Simulation summary

HSE06 gives BaSi2Zn2 (P-3m1) (remark: doubtful: it includes the strain energy of another functional's geometry) a formation enthalpy of 0.00 eV/atom. LDA predicts that In3PAsSb (P3m1) has a formation enthalpy of -0.14 eV/atom. LDA predicts that Ir2MgTa (P4/mmm) has a V/N of 15.0 Å³ per atom. PBEsol predicts that Al3AsP2 (P3m1) (at 3 GPa) (remark: without LO-TO splitting) has a top zone-centre optical mode of 452 1/cm. EAM (force field) predicts that AgCu5 (P4/mmm) has an elastic tensor component C44 of 70.36 GPa, a Poisson's ratio (Voigt–Reuss–Hill average) of 0.348, a polycrystalline longitudinal elastic wave velocity vl of 4.726 km/s, an isotropic aggregate VS of 2.282 km/s and a θD^el of 326.7 K. HSE06 predicts that Ti2CoSi (F-43m) (remark: doubtful) has a computed E_gap of 0.76 eV. BEEF-vdW predicts that O4WY (Cmmm) (-1% biaxial strain in the (001) plane) has an electronic density of states near the Fermi level (within about 0.2 eV) of 0.442 states/eV per atom, an E(ε) − E(0) of 2.544 meV/atom and an average of the two in-plane principal stresses (tension taken as positive) of -2.687 GPa. PBEsol predicts that CoCu2Se2SiTe2 (C2) (remark: not the ground state) has an electronic density of states near the Fermi level (within about 0.2 eV) of 0.589 states/eV per atom, a near-EF spin polarization of -36.33 % and a highest spin magnetic moment among all atomic sites of 1.714 μB. PET-OMat-S+D3(BJ) (machine-learned potential) predicts that NaCd2AlS4 (I-42m) has an elastic tensor component C44 of 23.04 GPa, a Poisson's ratio (Voigt–Reuss–Hill average) of 0.374, a polycrystalline longitudinal elastic wave velocity vl of 4.328 km/s, an isotropic aggregate VS of 1.942 km/s and a θD^el of 227.2 K. r²SCAN predicts that ordered BaZn2Al0.5Ga0.5Sn (Amm2) (remark: without LO-TO splitting) has a top zone-centre optical mode of 256 1/cm. r²SCAN predicts that infinite-layer CaCuO2 (+1% uniaxial strain along [100]) has a V/N of 11.7 Å³ per atom. PBEsol gives Hf2TaNb5S12 (P1) (remark: doubtful) a hole effective mass (harmonic mean over directions) of 2.336 m_0. SevenNet-0 (machine-learned potential) predicts that ordered BaTe0.6S0.2Se0.2 (Cm) has a V/N of 39.9 Å³ per atom. DD-PBE0 gives Ag2CdSe3SiTe (Cm) a computed E_gap of 1.05 eV. r²SCAN gives Ir2SrZn (R-3m) (remark: doubtful: two programs disagree under PBEsol) a direction-averaged Drude plasma frequency of 2.605 eV and a ρ0λ along c of 251.8 10⁻¹⁶ Ω m². PBEsol gives CoNi2Mn (R-3m) an elastic tensor component C12 of 185.3 GPa, an elastic tensor component C13 of 127.5 GPa, an elastic tensor component C33 of 477.2 GPa, an elastic tensor component C44 of 116.3 GPa, a highest spin magnetic moment among all atomic sites of 1.580 μB and a Poisson's ratio (Voigt–Reuss–Hill average) of 0.285. SG4 gives ordered Cs0.25Rb0.5K0.25F (Imm2) (remark: doubtful: it includes the strain energy of another functional's geometry) a formation enthalpy of -2.50 eV/atom. r²SCAN predicts that AsGaIn5P5 (P3m1) (+1% biaxial strain in the (11-20) plane) has a lowest zone-center optical phonon frequency (negative if imaginary) of 33.88 1/cm. HSE06 predicts that CaMgSe2 (Cmcm) has a formation enthalpy of -1.73 eV/atom. PBEsol gives BaGeMgSe4 (P4/nbm) a lowest zone-center optical phonon frequency (negative if imaginary) of 28.78 1/cm, an average electronic part of the relative permittivity of 5.353, a long-wavelength index of refraction (isotropic average) of 2.314 and a birefringence Δn (ne − no) of 0.000. r2SCAN+rVV10 predicts that BN (Fmm2) (-2% biaxial strain in the (010) plane) has a V/N of 8.5 Å³ per atom. Experiment gives unstrained BN (F-43m) a volume of 5.91 Å³/atom (diffraction). HSE06 predicts that HfPtSi (F-43m) (-2% uniaxial strain along [001]) has a computed E_gap of 1.70 eV. r2SCAN+D3(BJ) gives Hf2S5SeSn (P3m1) a length of lattice vector a of 3.659 Å, a c-axis lattice parameter of 17.86 Å, a crystallographic density Dx of 5.731 g/cm³ and an avg. NN distance rNN of 2.564 Å. PBEsol+DMFT gives Al4Mg4Mn3Ru (Immm) a computed E_gap of 0.00 eV.